Within DFT-PBEsol, NbCrCSi (Pmm2) is found to have a V/N of 12.0 Å^3/atom. ordered In<sub>0.5</sub>Ga<sub>1.5</sub>O<sub>3</sub> (R3) (-1.2% uniaxial strain along [0001]) was studied in DFT-PBE, where its V/N equals 10.7 Å^3/atom. Sr<sub>3</sub>P<sub>4</sub> (Fdd2) (+4.5% uniaxial strain along [001]) was studied in DFT-PBEsol, where its V/N equals 25.8 Å^3/atom. Measurements on unstrained Sr3P4 (Fdd2) find a volume of 25.90 Å³/atom (diffraction). Co<sub>2</sub>Pt<sub>2</sub>PdNi (C2/m) (-0.5% biaxial strain in the (001) plane) was studied in EAM (force field), where its V/N equals 12.8 Å^3/atom. CsSrBr<sub>3</sub> (cesium strontium bromide) (P1) (at 2 GPa) was studied in PET-OMat-S (machine-learned potential), where its V/N equals 39.8 Å^3/atom. ordered Cd<sub>0.5</sub>Hg<sub>0.5</sub>Te (P3m1) was studied in Stillinger-Weber (force field), where its V/N equals 33.8 Å^3/atom. Within EAM (force field), Mo<sub>2</sub>PtAg (Pmm2) (-3.6% uniaxial strain along [010]) is found to have a V/N of 16.5 Å^3/atom. SnSi2Ge3 (I-4m2) was studied in PET-OMat-S (machine-learned potential), where its V/N equals 24.4 Å^3/atom. Na<sub>2</sub>Zn<sub>3</sub>Te<sub>4</sub> (P-43m) (+1% biaxial strain in the (111) plane) was studied in DFT (LDA), where its V/N equals 28.5 Å^3/atom. Mn3Te4 (R-3m) was studied in rev-vdW-DF2, where its V/N equals 22.4 Å^3/atom. Within SevenNet-0 (machine-learned potential), Ni2Cu5 (R-3m) is found to have a V/N of 11.4 Å^3/atom. ordered Mg<sub>0.75</sub>Zn<sub>0.25</sub>O (Pm-3m) (at 15 GPa) was studied in DFT-r2SCAN, where its V/N equals 8.7 Å^3/atom.